SnPb2Mg2Se5 (No. 139), at p = 8 GPa by HSE06 => calculated smallest direct gap 0.187 eV
Li2CdSTe (P3m1), +4.5% biaxial strain in the (0001) plane by HSE06 => calculated smallest direct gap 2.423 eV, energy relative to the unstrained cell 18.02 meV/atom, mean in-plane stress, positive in tension 2.779 GPa
Mg2CdI6 (C2/m), at 4 GPa by r2SCAN+D3(BJ) => calculated smallest direct gap 2.803 eV
ScCsSe2O8 (P-3m1) by PBEsol0 => calculated smallest direct gap 6.683 eV
C8O4Te2 (No. 58), (001)-plane biaxial strain: +3%, cell clamped out of plane by rVV10 => calculated smallest direct gap 0.732 eV
C5H5Cl3Ti (No. 11), at p = 1.5 GPa by rVV10 => calculated smallest direct gap 2.346 eV
HgZn5S5Se (P3m1) by RS-DDH => calculated smallest direct gap 2.121 eV
Hf2N2Se (No. 194), -0.8% (0001) biaxial strain by HSE06 => calculated smallest direct gap 2.898 eV
C9H8ClNO3 (P-1), at 6 GPa by DD-RSH-CAM => calculated smallest direct gap 5.480 eV
Zn3PbSe3Te (No. 25), cell parameters taken from PbCd3Se3Te by PBEsol => calculated smallest direct gap 1.379 eV
Cd4PbS5 (No. 44) by PBEsol => calculated smallest direct gap 1.706 eV
C17H15NO4 (P1) by TASK => calculated smallest direct gap 2.934 eV
PbZrO3 (lead zirconate) (No. 148) by PBE0-1/3 => calculated smallest direct gap 6.053 eV
MgSiO3 (magnesium metasilicate) (No. 14), +2% (100) biaxial strain by HSE06 (remark: doubtful: the cell isn't fully relaxed) => calculated smallest direct gap 6.642 eV, energy relative to the unstrained cell 3.930 meV/atom, mean in-plane stress, positive in tension 2.908 GPa [experiment: unstrained MgSiO3 (enstatite, Pbca): band gap 8.8 eV (300 K, normal-incidence specular reflectance)]
BiScSeTe2 (No. 166) by HSE06+D3(BJ) => calculated smallest direct gap 1.176 eV
C24H56BiI9N4 (No. 2), -1.5% uniaxial strain parallel to [010] by HISS => calculated smallest direct gap 3.182 eV, hole mass (harmonic mean over directions) 3.003 m_e [experiment: unstrained C24H56BiI9N4 (P-1): optical gap 1.58 eV (absorption onset)]